First-principles data

When TiOCl (space group Pmmn) is calculated with HSE06+D3, the bulk modulus is 47 GPa. When it is measured, the bulk modulus is 31 GPa (orthorhombic layered oxyhalide, ambient-pressure phase, 300 K, synchrotron x-ray powder diffraction).

When molybdenum bromide (MoBr₃) (space group Pmmn) is calculated with HSEsol, the calculated band gap is 2.62 eV.

We ran HSE06 on orthorhombic AgNbO₃ (space group Pbcm) and found that its calculated least direct gap is 3.41 eV. As measured, AgNbO3 (Pbcm) has an optical gap of 2.8 eV (roughly, at an unstated temperature, by optical absorption, on a polycrystal).

We ran vdW-DF2 on delafossite CuFeO2 (space group R-3m) (remark: the same as without the splitting, since it is a metal in vdW-DF2) and found that its highest phonon at Γ with LO-TO splitting is 587 cm⁻¹.

We ran r²SCANh on bcc Fe and found that its magnetic moment is 2.82 μB/atom. Experiment gives it a saturation moment per atom of 2.2 μB (bcc).

When diamond (C) is calculated with PBE (remark: without LO-TO splitting), the highest zone-center phonon is 1290 cm-1. Experiment gives C (Fd-3m) a highest zone-centre phonon of 1331 cm⁻¹ (diamond, Raman).

We ran optB88-vdW on thallium tantalum sulfide (TlTaS₃) (space group Pnma) and found that its volume is 23.6 Å³/atom. When it is measured, the volume is 22.97 Å³/atom (diffraction).

We ran vdW-DF-cx on anduoite (RuAs₂) and found that its formation energy is -0.40 eV/atom.